Simulation summary

FeAuO2 (space group R-3m, no. 166) was studied in PBEsol (remark: doubtful: it relaxed to a cell whose proportions differ from the given one's by over 8%), where its atomic volume equals 10.9 A^3/atom.

Within OFR2, Y4O (space group Pm-3m, no. 221) is found to have an atomic volume of 23.8 A^3/atom.

ZrNbBi (space group I4/mmm) was studied in optB88-vdW, where its atomic volume equals 22.7 A^3/atom.

Within MACE-MPA-0 (machine-learned potential), Sr2Sb2O7 (space group Imma) (-1.6% biaxial strain in the (001) plane) is found to have an atomic volume of 13.8 A^3/atom.

Within SG4, HfBa2S2Se2 (space group I4/mmm, no. 139) (+2.4% biaxial strain in the (001) plane) is found to have an atomic volume of 28.7 A^3/atom.

Ag3SO4F (space group P-43m) was studied in rSCAN, where its atomic volume equals 13.7 A^3/atom.

NbLi3O4 (space group I-42m, no. 121) was studied in HSE06, where its atomic volume equals 11.4 A^3/atom. Measurements on NbLi3O4 (C2/m) find a volume of 9.48 Å³/atom (300 K, diffraction).

Within PET-OMAD-S (machine-learned potential), LiSePS (space group Pm, no. 6) is found to have an atomic volume of 18.4 A^3/atom.